First-principles data

At the GGA-PBEsol level, tetragonal MoReO6 [P4mm, #99] shows an average DOS within approximately ±0.4 eV of the Fermi level of 0.167 states/eV per atom.

At the SevenNet-l3i5 (machine-learned potential) level, L12 Ag3Au [Pm-3m] shows a formation energy of -0.04 eV per atom.

At the mBJ level, tetragonal GaScP2O8 [P-4, #81] (remark: doubtful) shows an electron effective mass m* of 7.47 m_e.

As measured, ZnTe (P63mc) has a volume of 27.59 Å³/atom (diffraction). At the GGA-PBEsol level, hexagonal ZnTe [P6_3mc, #186] shows a volume of 28.0 Å^3/atom.

According to GGA-PBEsol, the (11-20) surface of hexagonal CuSrSb [P6_3/mmc, #194] (8.9 Å slab) has a calculated direct band gap of 0.794 eV.

According to r²SCAN, the (100) surface of tetragonal WGeSi [I4mm, #107] (4.9 Å slab) has a calculated bandgap energy of 0.00 eV.

According to PET-MAD-S 1.6 (machine-learned potential), the (11-20) surface of rhombohedral SnPbSeTe [R3m, #160] (6.6 Å slab) has a γ_surf of 0.44 J/m2.

At the DFT-LDA level, the (010) surface of β-V2Mn2O7 [C2/m, #12] (4.3 Å slab) shows a maximum local spin moment of 3.557 μ_B.